Calculated properties

With DFT-PBE, we obtain for the (100) surface plane of monoclinic InCu3O2 (space group P2, #3) (13.7 Å thick) (remark: doubtful) a film thickness t from the outermost nuclear positions of 12.17 Å. Calculations on a nanosheet of hexagonal tin dioxide (space group P6_3mc, #186) (N = 2 layers) with r2SCAN+D3(BJ) (remark: doubtful) yield an ionization energy of 8.68 eV. When SnO2 (rutile, P42/mnm) is measured, the ionisation energy is 8.5 eV. With MACE-MPA-0 (machine-learned potential), we obtain for the (100) surface plane of orthorhombic Ga2NP (space group Pmn2_1, #31) (5.2 Å thick) a surface energy γ of 0.58 J m-2. With DFT-PBEsol, we obtain for neutral interstitial I (I(i)) in matlockite-type BaFI (24-atom supercell, elemental reference states) an energy of formation of 2.79 eV. With PBE+D3(BJ), we obtain for a sheet of VSn2S2Se4 (space group C2/m) (1 layer) a net spin moment of 0.13 μ_B/atom. With DFT-PBEsol, we obtain for tetragonal CaYAsS (space group P4/mmm, #123) a unit-cell parameter a of 4.028 Å, a lattice constant c of 5.706 Å, a ρ of 4.233 g cm⁻³, an average nearest-neighbor distance of 2.848 Å and a shortest interatomic distance d_min of 2.848 Å. Calculations on CdZn3Se3Te (space group Pmm2) with PBE+D3(BJ) yield an average volume per atom of 25.7 Å3/atom. With HSE06@PBE, we obtain for tetragonal SnGeSi6 (space group P-42m, #111) a calculated largest Eg near the Fermi energy of 0.657 eV and a calculated HOMO-LUMO energy gap ΔEHL of 0.657 eV. With DFT-PBE, we obtain for tetragonal Na2Li4MnCl8 (space group I4/mmm, #139) a bulk modulus K of 24 GPa. With DFT-PBE, we obtain for the (010) surface plane of scotlandite (lead sulfite) (10.8 Å thick) a conduction band minimum below the vacuum level of 3.11 eV. Calculations on orthorhombic SnGe2SiO8 (space group Cmm2, #35) with DFT-PBEsol yield a polycrystalline shear modulus in the Voigt-Reuss-Hill approximation of 130.0 GPa and an E_VRH of 328.7 GPa. With PBE+U, we obtain for a neutral Cu vacancy (VCu) in tetragonal CaCuO2 (space group P4/mmm, #123) (32-site supercell) a N(E) within ~0.4 eV of EF of 0.186 states/eV per atom. Calculations on tetragonal zirconium silicon sulfide (space group P4/nmm, #129) with DFT (LDA) yield a unit-cell parameter a of 3.492 Å, a lattice constant c of 7.981 Å, a ρ of 5.167 g cm⁻³, an average nearest-neighbor distance of 2.567 Å and a shortest interatomic distance d_min of 2.469 Å. Experiment gives it a = 3.545, c = 8.058 Å (tetragonal PbFCl type, single crystal, 293 K, single-crystal X-ray diffraction) and a density of 4.91 g/cm³ (tetragonal, directly measured density). Calculations on the (0001) surface plane of hexagonal Re3Ni (space group P6_3/mmc, #194) (6.6 Å thick) with PET-OMat-S (machine-learned potential) yield a surface energy γ of 2.85 J m-2. Calculations on the (11-20) surface of Al4C2Si (space group R-3m) (8.9 Å film) with DFT-PBE yield an average nearest-neighbor distance of 2.049 Å, a film thickness t from the outermost nuclear positions of 8.073 Å and a shortest interatomic distance d_min of 1.921 Å. With DFT-PBEsol, we obtain for a neutral Ni antisite on the Cu site (NiCu) in tetragonal W2NiCuAl4 (space group P4/mmm, #123) (32-site supercell) an avg. 1NN radial relaxation around the defect (+ outward, − inward) of -0.006 Å and a largest atomic shift in the host crystal of 0.019 Å.